Calculated properties

Calculations on trigonal LiInTe2O6 [#143] with DFT (r2SCAN) yield a volume of 15.6 Å³ per atom.
With r2SCAN with spin-orbit coupling, we obtain for NbNiTl [F-43m] an inversion energy by r2SCAN (negative if inverted) of 0.06 eV.
With DFT (r2SCAN), we obtain for trigonal ScAuBeS3 [#156] a density of 4.93 g/cm³, an energy above competing phases of 39 meV/atom and a cohesive energy of 4.66 eV/atom.
With DFT (r2SCAN), we obtain for tetragonal CuMnAs [#129] a spin polarisation of the current, negative for the minority spin of 0.0 %, a lowest plasma frequency of any direction of 0.89 eV, a highest plasma frequency of any direction of 2.54 eV, a resistivity times mean free path of 51.2 10⁻¹⁶ Ω m², a resistivity times mean free path, along the best axis of 36.6 10⁻¹⁶ Ω m² and a resistivity times mean free path, along the worst axis of 256.2 10⁻¹⁶ Ω m².
Calculations on SrCeO3 [Pnma] with DFT (r2SCAN) yield an electrons' least distance to the next band, among the states near their edge of 0.00 eV, a holes' least distance to the next band, among the states near their edge of 0.00 eV, a distance from the electrons' edge to the other spin's of 0.00 eV and a distance from the holes' edge to the other spin's of 0.00 eV.
Calculations on tetragonal Ni2BaP4 with DFT (r2SCAN) yield a volume of 17.5 Å³ per atom.
With r2SCAN+rVV10, we obtain for tetragonal NiKAs [#129] a highest plasma frequency of any direction of 4.69 eV and a difference between the highest and the lowest plasma frequency of 3.06 eV.
With DFT (r2SCAN), we obtain for rhombohedral CdZrB2O6 [#148] a mean electron mass of 0.86 electron masses.
With r2SCAN+rVV10, we obtain for InNb6Te8 [P-3] an energy of formation of -0.52 eV per atom.
With vdW-DF-cx, we obtain for rhombohedral Ge2TeI2 [#160] a computed band gap of 0.93 eV.
With DFT (r2SCAN), we obtain for Sr2LaAlO5 [Pna21] a density of 5.32 g/cm³, an energy above competing phases of 14 meV/atom and a cohesive energy of 6.14 eV/atom.
Calculations on orthorhombic ZnSrO2 [#62] with DFT (r2SCAN) yield a mean electron mass of 0.35 electron masses.
With rev-vdW-DF2, we obtain for rhombohedral PbTlF3 [#161] a density of 7.71 g/cm³.
With DFT (r2SCAN), we obtain for trigonal TeS [#154] an energy of formation of 0.05 eV per atom.
Calculations on orthorhombic Hg4As2ICl [#51] with r2SCAN+D4 yield a net moment of 0.00 μB per atom.
With r2SCAN+rVV10, we obtain for Hf5CuSb3 [P63/mcm] a net moment of 0.00 μB per atom.
Measurements on HgNa (Cmcm) find a volume of 25.26 Å³/atom (diffraction). With DFT (r2SCAN), we obtain for cubic HgNa [#227] a volume of 23.7 Å³ per atom.
With optB86b-vdW, we obtain for SnSiP [P-3m1] a volume of 23.0 Å³ per atom.
With DFT (r2SCAN), we obtain for monoclinic TiPb3O6 [#8] an electronic permittivity of 5.74, a lowest optical vibration at Γ of 29 cm⁻¹, a highest vibration at Γ, with the longitudinal shift of 852 cm⁻¹ and a mean frequency of the polar vibrations of 36 cm⁻¹.
Calculations on 6H-PbI2 with r2SCAN+rVV10 yield a mean electron mass of 0.39 electron masses.
Calculations on AuTe2Cl [Cmcm] with r2SCAN with spin-orbit coupling yield a band gap by r2SCAN with spin-orbit coupling of 0.00 eV and a topological band gap by r2SCAN of 0.00 eV.
With DFT (r2SCAN), we obtain for cubic Al2PdRu [#225] a density of 8.02 g/cm³, an energy above competing phases of 56 meV/atom, a cohesive energy of 5.24 eV/atom and a states at Fermi level of 0.36 per eV per atom.
With DFT (r2SCAN), we obtain for elpasolite LuNaCs2F6 a density of 5.32 g/cm³, an energy above competing phases of -32 meV/atom and a cohesive energy of 4.79 eV/atom.
Calculations on orthorhombic NiLaC2 [#38] with DFT (PBEsol) yield a phonon-limited resistivity at 300 K along the best direction of 62.11 μΩ cm, a ratio of the highest to the lowest resistivity by direction of 1.37, a phonon-limited resistivity at 77 K by Ziman's formula of 7.74 μΩ cm, a rise of the phonon-limited resistivity with temperature at 300 K of 0.424 % per K, a Drude lifetime of the electrons at 300 K of 6.5 fs and a plasma energy in PBEsol of 3.18 eV.
When CdO (Fm-3m) is measured, the electronic permittivity is 5.4. Calculations on tetragonal CdO [#136] with DFT (r2SCAN) yield an electronic permittivity by r2SCAN of 7.49.
Calculations on cubic AlPtLi [#216] with DFT (r2SCAN) yield a computed band gap of 0.00 eV.
With DFT (r2SCAN), we obtain for rhombohedral Ta3HfC4 [#166] a net moment of 0.00 μB per atom.
Experiment gives Cd5B3O9F (Cm) a volume of 12.13 Å³/atom (293 K, diffraction). With DFT (r2SCAN), we obtain for monoclinic Cd5B3O9F [#8] a volume of 12.0 Å³ per atom.
Calculations on rhombohedral SnPbO3 [#161] with DFT (r2SCAN) yield an energy of formation of -1.57 eV per atom.
Calculations on RbKTe2 [Pmc21] with r2SCAN+rVV10 yield a net moment of 0.00 μB per atom.
Calculations on orthorhombic PdBr2F [#71] with r2SCAN+rVV10 yield a width of the clear window above the lowest plasmon of 3.63 eV, a width of the hyperbolic range of photon energy of 0.89 eV, a least plasma energy over polarisations of 1.96 eV, a plasmonic quality −ε1/ε2 at 1550 nm of 2.19 and a reflectance at 1550 nm of 45 %.
With r2SCAN+rVV10, we obtain for tetragonal LuHCl [#129] an energy of formation of -1.34 eV per atom.